Formula	Symmetry	System	Theory	Volume [Å³/atom]	observed
Pb2SnO4	Pmc2_1	-	MACE-MPA-0 (machine-learned potential)	19	-
Pd3Pb	Pm-3m	-	r2SCAN+rVV10	17	volume 16.16 Å³/atom (diffraction)
Ta2Ca2O7	Fd-3m	-	MACE-MPA-0 (machine-learned potential)	13	volume 12.67 Å³/atom (diffraction)
ordered ScAs0.5Sb0.5	P4/mmm	-	AM05	22	-
Cd4S3Te	Pm	-	Stillinger-Weber (force field)	27	-
Cd2MgSe3	Immm	-	r2SCAN	22	-
MgCaRb2Sb2	P-4m2	-1% [001] uniaxial strain	PET-MAD-S 1.6 (machine-learned potential)	37	-
Sn2Co	I4/mcm	-1.5% [001] uniaxial strain	PBEsol	18	unstrained Sn2Co (I4/mcm): volume 18.42 Å³/atom (diffraction)